{"formula": "Sn2PbSiO8", "sg": "C2, no. 5", "xc": "GGA-PBE", "D_calc [g/cm3]": 5.876, "average distance from each atom to its closest neighbor [Å]": 1.911, "a-axis length [Å]": 5.949, "b lattice parameter [Å]": 5.914, "length of lattice vector c [Å]": 9.651, "angle between the a and c axes of the conventional cell [°]": 91.02}
{"formula": "In2Al2PAs3", "sg": "R3m, no. 160", "xc": "LDA", "D_calc [g/cm3]": 4.620, "average distance from each atom to its closest neighbor [Å]": 2.468, "a-axis length [Å]": 4.088, "length of lattice vector c [Å]": 40.18, "mean distance between the aluminum site and the 4 closest atoms [Å]": 2.456}
{"formula": "CdSiCO", "sg": "P3m1, no. 156", "xc": "GGA-PBEsol", "D_calc [g/cm3]": 5.044, "average distance from each atom to its closest neighbor [Å]": 1.925, "a-axis length [Å]": 3.345, "length of lattice vector c [Å]": 5.726, "mean distance between the oxygen site and the 3 closest atoms [Å]": 2.021}
{"formula": "In", "sg": "Im-3m", "xc": "GGA-PBEsol", "D_calc [g/cm3]": 7.422, "average distance from each atom to its closest neighbor [Å]": 3.220, "a-axis length [Å]": 3.718, "mean distance between the indium site and the 8 closest atoms [Å]": 3.220, "expt.": "In (A6, I4/mmm): density = 7.31 g/cm³ (298 K)"}
{"formula": "Cu2CdZnO4", "sg": "Pm, no. 6", "xc": "GGA-PBE", "D_calc [g/cm3]": 5.839, "average distance from each atom to its closest neighbor [Å]": 2.006, "a-axis length [Å]": 5.434, "b lattice parameter [Å]": 3.309, "length of lattice vector c [Å]": 5.834, "angle between the a and c axes of the conventional cell [°]": 90.62}
{"formula": "MgZn2O3", "sg": "C2/m, no. 12", "case": "C2/m-ordered, unlike-pair fraction 44%", "xc": "GGA-PBEsol", "D_calc [g/cm3]": 5.857, "average distance from each atom to its closest neighbor [Å]": 2.113, "a-axis length [Å]": 15.60, "b lattice parameter [Å]": 3.011, "length of lattice vector c [Å]": 5.195, "angle between the a and c axes of the conventional cell [°]": 109.4}
{"formula": "Ti3Ni2Al4", "sg": "C222, no. 21", "xc": "GGA-PBEsol", "D_calc [g/cm3]": 4.624, "average distance from each atom to its closest neighbor [Å]": 2.540, "a-axis length [Å]": 4.671, "b lattice parameter [Å]": 8.546, "length of lattice vector c [Å]": 6.638, "mean first-shell distance ⟨R⟩ for the Ti site [Å]": 2.770}
{"formula": "CsGeI3", "sg": "P4/mbm, no. 127", "xc": "r²SCAN", "D_calc [g/cm3]": 4.623, "average distance from each atom to its closest neighbor [Å]": 3.204, "a-axis length [Å]": 8.389, "length of lattice vector c [Å]": 5.984, "mean distance between the germanium site and the 6 closest atoms [Å]": 2.977}
{"formula": "NiMn2Zn", "sg": "P4/mmm, no. 123", "xc": "GGA-PBEsol", "D_calc [g/cm3]": 7.909, "average distance from each atom to its closest neighbor [Å]": 2.517, "a-axis length [Å]": 4.108, "length of lattice vector c [Å]": 2.911, "mean distance between the manganese site and the 12 closest atoms [Å]": 2.647}
{"formula": "BaRh2Ge2", "sg": "I4/mmm, no. 139", "xc": "GGA-PBEsol", "D_calc [g/cm3]": 7.942, "average distance from each atom to its closest neighbor [Å]": 2.624, "a-axis length [Å]": 4.172, "length of lattice vector c [Å]": 11.73, "mean distance between the barium site and the 16 closest atoms [Å]": 3.498}
{"formula": "LiHF2", "sg": "P4/mmm, no. 123", "xc": "GGA-PBE", "D_calc [g/cm3]": 1.571, "average distance from each atom to its closest neighbor [Å]": 1.823, "a-axis length [Å]": 3.638, "length of lattice vector c [Å]": 3.670, "mean distance between the lithium site and the 2 closest atoms [Å]": 1.819, "expt.": "LiHF2 (R-3m): density = 2.22 g/cm³"}
{"formula": "HgZnGaBi2", "sg": "P2/m", "xc": "GGA-PBE", "D_calc [g/cm3]": 8.635, "average distance from each atom to its closest neighbor [Å]": 2.937, "a-axis length [Å]": 4.487, "b lattice parameter [Å]": 4.307, "length of lattice vector c [Å]": 7.801, "angle between the a and c axes of the conventional cell [°]": 106.0}
{"formula": "BaSrCuO3", "sg": "Imm2, no. 44", "xc": "GGA-PBE", "D_calc [g/cm3]": 5.674, "average distance from each atom to its closest neighbor [Å]": 2.182}
{"formula": "SnGe", "sg": "P63/mmc", "xc": "GGA-PBE", "D_calc [g/cm3]": 6.322, "average distance from each atom to its closest neighbor [Å]": 2.930, "a-axis length [Å]": 4.101, "length of lattice vector c [Å]": 6.903, "minimum pair distance r_min around Sn sites [Å]": 2.930}
{"formula": "RuNi3Si8", "sg": "Cmmm, no. 65", "xc": "GGA-PBE", "D_calc [g/cm3]": 5.016, "average distance from each atom to its closest neighbor [Å]": 2.367, "a-axis length [Å]": 7.814, "b lattice parameter [Å]": 10.96, "length of lattice vector c [Å]": 3.880, "mean distance between the ruthenium site and the 8 closest atoms [Å]": 2.412}
{"formula": "Zr3VTi4Si8", "sg": "Pmm2", "xc": "GGA-PBE", "D_calc [g/cm3]": 4.817, "average distance from each atom to its closest neighbor [Å]": 2.608, "a-axis length [Å]": 3.720, "b lattice parameter [Å]": 7.443, "length of lattice vector c [Å]": 9.223, "mean distance between the vanadium site and the 12 closest atoms [Å]": 2.786}
{"formula": "TlGaSe2", "sg": "I222, no. 23", "xc": "GGA-PBE", "D_calc [g/cm3]": 6.540, "average distance from each atom to its closest neighbor [Å]": 2.717, "a-axis length [Å]": 6.780, "b lattice parameter [Å]": 7.912, "length of lattice vector c [Å]": 8.180, "mean first-shell distance ⟨R⟩ for the Tl site [Å]": 3.223, "expt.": "TlGaSe2 (C2/c): density = 6.4 g/cm³"}
{"formula": "La3Sn", "sg": "Pm-3m, no. 221", "xc": "GGA-PBEsol", "D_calc [g/cm3]": 7.355, "average distance from each atom to its closest neighbor [Å]": 3.496, "a-axis length [Å]": 4.944, "mean distance between the lanthanum site and the 12 closest atoms [Å]": 3.496, "expt.": "a = 5.125 Å (diffraction)"}
{"formula": "hexagonal close-packed Mn", "xc": "GGA-PBEsol", "D_calc [g/cm3]": 8.845, "average distance from each atom to its closest neighbor [Å]": 2.435, "a-axis length [Å]": 2.452, "length of lattice vector c [Å]": 3.963, "minimum pair distance r_min around Mn sites [Å]": 2.435, "expt.": "Mn (α, A12, I-43m): density = 7.43 g/cm³ (293 K)"}
{"formula": "InGaAs2", "sg": "Pmn21", "xc": "r²SCAN", "D_calc [g/cm3]": 5.447, "average distance from each atom to its closest neighbor [Å]": 2.495, "a-axis length [Å]": 4.156, "b lattice parameter [Å]": 8.349, "length of lattice vector c [Å]": 5.875, "mean distance between the arsenic site and the 4 closest atoms [Å]": 2.551}
{"formula": "NiTi2S4", "sg": "C2/m, no. 12", "xc": "GGA-PBE", "D_calc [g/cm3]": 4.163, "average distance from each atom to its closest neighbor [Å]": 2.382, "a-axis length [Å]": 12.74, "b lattice parameter [Å]": 3.398, "length of lattice vector c [Å]": 5.869, "angle between the a and c axes of the conventional cell [°]": 117.4}
{"formula": "Cr3MoO12", "sg": "Cmmm", "xc": "LDA", "D_calc [g/cm3]": 3.906, "average distance from each atom to its closest neighbor [Å]": 1.769, "a-axis length [Å]": 7.207, "b lattice parameter [Å]": 14.45, "length of lattice vector c [Å]": 3.625, "mean distance between the chromium site and the 6 closest atoms [Å]": 1.794}
{"formula": "ScInS3", "sg": "P3m1", "xc": "r2SCAN+D3(BJ)", "D_calc [g/cm3]": 3.505, "average distance from each atom to its closest neighbor [Å]": 2.460, "a-axis length [Å]": 3.909, "length of lattice vector c [Å]": 9.164, "mean first-shell distance ⟨R⟩ for the S site [Å]": 2.481}
{"formula": "hexagonal antiperovskite SbBa3N", "sg": "P63/mmc", "xc": "r²SCAN", "D_calc [g/cm3]": 5.468, "average distance from each atom to its closest neighbor [Å]": 2.901, "a-axis length [Å]": 7.588, "length of lattice vector c [Å]": 6.673, "mean distance between the antimony site and the 12 closest atoms [Å]": 3.920, "expt.": "a = 7.533, c = 6.644 Å (Guinier powder XRD)"}